compound; space group; system; method; remark; result; lab value
B1 silver chloride; -; +1.5% shear strain between [001] and [110]; GFN1-xTB (tight binding); -; "ΔE vs. the undeformed cell 0.033 meV per atom; shear stress 0.043 GPa"; -
magnesium oxide; R3̄m, No. 166; -; LDA (VWN); -; theoretical direct band gap 4.077 eV; MgO (Fm-3m): band gap 7.8 eV (direct)
C₃Ga₅N; P6₃mc, No. 186; -; PBEsol; -; hole conductivity effective mass (directional harmonic mean) 0.434 m_e; -
Bi2O2Se; I4/mmm; +3% uniaxial strain along [001]; PBE+D3(BJ); -; "ΔE vs. the undeformed cell 5.455 meV per atom; longitudinal stress in uniaxial tension (+) or compression (−) 3.072 GPa"; -
ordered Ta₀.₇₅Nb₀.₂₅Ru; I4/mmm, No. 139; at 8 GPa; PBE; -; V/N 15.6 A^3/atom; -
molybdenum monocarbide; P6₃/mmc, No. 194; -; PBE; -; density of states N(E) averaged over approximately E_F ± 0.2 eV 0.321 states/eV per atom; -
AlAs₄B₄N; R3m, No. 160; on the lattice of B4AlNP4; PBEsol; -; "⟨d_NN⟩ 1.874 Å; avg. 1NN shell distance (As site) 1.970 Å"; -
Cd₅Te₆Zn; P31m, No. 157; -; Stillinger-Weber (force field); -; V/N 33.0 A^3/atom; -
rutile manganese(II) fluoride; -; -; PBE; doubtful: it relaxed to a cell whose proportions differ from the given one's by over 8%; maximum local spin moment 4.442 μ_B; ordered moment 5 μB (rutile, for Mn)
indium arsenide; Pa3̄, No. 205; -; GFN1-xTB (tight binding); -; V/N 24.1 A^3/atom; InAs (F-43m): volume 27.79 Å³/atom (diffraction)
CdO₂Pb; P4/mmm, No. 123; -; PET-OMat-S (machine-learned potential); -; V/N 16.0 A^3/atom; -
Ga₄NP₃; P4̄m2, No. 115; +4.5% shear strain between [100] and [001]; GFN1-xTB (tight binding); without LO-TO splitting; highest optical phonon frequency at Γ 387 cm⁻¹; -
BAl2Sb3; I-4m2; -; SevenNet-l3i5 (machine-learned potential); -; wavenumber of the lowest-lying optical phonon at the Brillouin zone centre (negative if imaginary) 70.43 cm⁻¹; -
aluminum arsenide; -; +3% shear strain between [001] and [110]; mBJ; doubtful; effective mass of electrons 0.36 m_e; unstrained AlAs (zincblende, F-43m): electron mass 0.35 m_e (300 K)
Cu₂S₃SeSnZn; P1, No. 1; +1.2% uniaxial strain along [010]; PET-MAD-S 1.6 (machine-learned potential); -; V/N 20.7 A^3/atom; -
AgCuPdSn; R3m; -; AM05; doubtful: it includes the strain energy of another functional's geometry; formation enthalpy -0.18 eV per atom; -
Cu₂F₈HfMn; I4̄, No. 82; -; PBE+U; -; formation enthalpy -2.81 eV per atom; -
hexagonal LiO; P63/mmc; -; PBE; -; "lattice parameter a 3.159 Å; c 7.679 Å; D_calc 2.296 g/cm^3; ⟨d_NN⟩ 1.808 Å; shortest O–neighbor distance in the first coordination shell 1.549 Å; maximum first-shell bond length around oxygen 1.549 Å"; a = 3.183, c = 7.726 Å (diffraction), density 2.26 g/cm³
silica; I4₁/amd, No. 141; -; PBE+D3(BJ); -; V/N 8.8 A^3/atom; SiO2 (P3221): volume 12.55 Å³/atom (diffraction)
BaCuAlH6; F-43m; -; PBE; -; V/N 12.0 A^3/atom; -
GeO₈SiSn₂; Pm, No. 6; -; MACE-MPA-0 (machine-learned potential); -; V/N 10.7 A^3/atom; -
ordered Mg₀.₅Cd₀.₅Cl₂; -; 2D slab, +2% uniaxial strain in its plane, at right angles to a shortest lattice vector; PBEsol; -; theoretical direct band gap 4.334 eV; -
CoIrNi₂Si₈; P2/m, No. 10; -; PBEsol; -; density of states N(E) averaged over approximately E_F ± 0.4 eV 0.229 states/eV per atom; -
PbCdSSe; P-6m2; at 6 GPa; PBEsol; -; theoretical E_gap 0.00 eV; -